Computed values

At the HSE06@PBE level, monoclinic In3AlN4 [Pc] shows a calculated band gap Eg of 1.4 eV.
According to PBE0@PBE, trigonal Al2InGaO6 [P-3m1] (under uniaxial strain of +1.5% in the [0001] direction) has a calculated band gap Eg of 5.3 eV.
At the HSEsol level, Y3Sc2InN6 [P2/m] (+0.75% uniaxial strain along [100]) shows a calculated band gap Eg of 1.5 eV.
In the lab, unstrained Li3N (P6/mmm) shows a band gap of 2.2 eV (300 K). According to GW (G₀W₀@PBEsol), Li3N [P6/mmm] (-1% uniaxial strain along [0001]) has a calculated band gap Eg of 1.9 eV.
At the PBE0 level, rhombohedral GeSi3 [R3m] (ε_biax = +2.4% in the (0001) plane) shows a calculated band gap Eg of 1.6 eV.
At the HSE06@PBE level, trigonal SnSi4C5 [P3m1] (under uniaxial strain of +2% in the [1-100] direction) shows a calculated band gap Eg of 1.7 eV.
At the HSEsol level, SnPtS3Se [Ima2] shows a calculated band gap Eg of 1.3 eV.
At the SCAN level, an ultrathin sheet of WMoSe4 (uniaxial strain of +2.25% in the sheet plane, transverse to the shortest primitive vector, no Poisson relaxation) shows a calculated band gap Eg of 1.4 eV.
At the PBE0@PBE level, tetragonal SrSnBr4 [P4/nmm] (external pressure of 4 GPa) shows a calculated band gap Eg of 3.8 eV.
According to HSEsol, orthorhombic HfWO5 [Pmc2_1] (using the TiWO5 cell parameters) has a calculated band gap Eg of 2.1 eV.
When ZrO2 (cubic fluorite, Fm-3m) at ambient pressure is measured, the band gap is 5.8 eV (indirect). At the LAK level, cubic zirconia [Fm-3m] (external pressure of 16 GPa) shows a calculated band gap Eg of 4.1 eV.
According to PBEsol, trigonal Pt4NiSi5 [P3m1] has a calculated band gap Eg of 0.0 eV.
In experiments on CdGeAs2 (I-42d), the band gap is 0.53 eV. At the PBEsol level, monoclinic cadmium germanium arsenide [Cm] shows a calculated band gap Eg of 0.0 eV.
Measurements on HfS2 (P-3m1) find a band gap of 1.96 eV (n-type). At the HSE06 level, 1T-hafnium disulfide (ε_biax = -1.5% in the (0001) plane) shows a calculated band gap Eg of 1.7 eV.
In the lab, BaZrO3 (Pm-3m) shows a band gap of 4.97 eV (powder, 295 K, diffuse reflectance). According to HSE06@PBE, cubic BaZrO3 [Pm-3m] has a calculated band gap Eg of 5.0 eV.
At the optB86b-vdW level, tetragonal PbHg3SeTe3 [P4/mmm] (external pressure of 1.5 GPa) shows a calculated band gap Eg of 0.0 eV.
At the LDA level, a sheet of GeScSbTe4 shows a calculated band gap Eg of 0.7 eV.
According to PBE, La2YLuO6 [Pm] has a calculated band gap Eg of 4.0 eV.
Measurements on CdSe (P63mc) find a band gap of 1.7 eV (hexagonal). At the RPBE level, wurtzite CdSe [P63mc] shows a calculated band gap Eg of 0.6 eV.
According to revPBE+D3, orthorhombic AuLi2Cl3 [Cmcm] has a calculated band gap Eg of 2.0 eV.
According to LDA (VWN), trigonal NbMoN2 [P-3m1] has a calculated band gap Eg of 0.0 eV.
Experiment gives La2Ti2O7 (monoclinic perovskite, P21) a band gap of 3.8 eV. According to r²SCAN0, orthorhombic lanthanum dititanate [Cmc2_1] has a calculated band gap Eg of 5.6 eV.
According to HSE06, tetragonal bismuth ferrite [P4mm] has a calculated band gap Eg of 2.7 eV.
At the BLYP level, In3Al2NSb4 [R3m] shows a calculated band gap Eg of 0.0 eV.